Simulation summary

Q: What does MACE-MPA-0 (machine-learned potential) give for SnHgNb₆ in Pm3̄, cubic?
A: The formation energy is 0.0 eV/atom.

Task: estimate the PBEsol result for Al₃BiLa₂O₉ in Cmmm, orthorhombic (remark: doubtful: it includes the strain energy of another functional's geometry).
Answer: formation energy -2.9 eV/atom

Task: estimate the PET-OMat-S (machine-learned potential) result for YSc2N3 in C2/m.
Answer: formation energy -1.9 eV/atom

Q: What does PBE give for VNaKF₆ in F4̄3m, cubic (remark: doubtful: it includes the strain energy of another functional's geometry)?
A: The formation energy is -2.9 eV/atom.

Q: What does MACE-MPA-0 (machine-learned potential) give for Fe₅Mn₂ in R3̄m, rhombohedral?
A: The formation energy is 0.1 eV/atom.

Task: estimate the PBE+D3(BJ) result for WSnS4 in Pmma.
Answer: formation energy -0.4 eV/atom

Task: estimate the PET-OMat-S (machine-learned potential) result for V₂Ti₂Si₃Ge in Pmmm, orthorhombic.
Answer: formation energy -0.4 eV/atom

Q: What does PBEsol give for TaNiSi in F-43m?
A: The formation energy is -0.4 eV/atom.

Q: What does WC give for CrLaGe₃ in P6₃/mmc, hexagonal?
A: The formation energy is -0.5 eV/atom.

Q: What does MACE-MPA-0 (machine-learned potential) give for Fe₃Ta₃S₈ in R3̄m, rhombohedral?
A: The formation energy is -0.6 eV/atom.

Q: What does PBE give for NbTaP₂O₁₀ in Pm, monoclinic?
A: The formation energy is -2.2 eV/atom.

Q: What does AM05 give for FeLaO₃ in P3̄m1, trigonal (remark: doubtful: it includes the strain energy of another functional's geometry)?
A: The formation energy is -2.1 eV/atom.
Experiment gives FeLaO3 (Pnma) a formation enthalpy of -1351 kJ/mol (compiled experimental thermochemistry).

Q: What does PBEsol give for ZnPd₂Ti in Fm3̄m, cubic?
A: The formation energy is -0.6 eV/atom.

Task: estimate the LDA result for Ge₂SbScTe₅ in P3m1, trigonal (remark: doubtful: it includes the strain energy of another functional's geometry).
Answer: formation energy -0.4 eV/atom

Task: estimate the PBEsol result for Zn2TeSe in P-6m2.
Answer: formation energy -0.3 eV/atom

Task: estimate the r2SCAN result for pre-perovskite PbTiO3 in I4/m.
Answer: formation energy -2.5 eV/atom
Experiment gives PbTiO3 (macedonite, P4mm) a formation enthalpy of -1198.7 kJ/mol (298.15 K).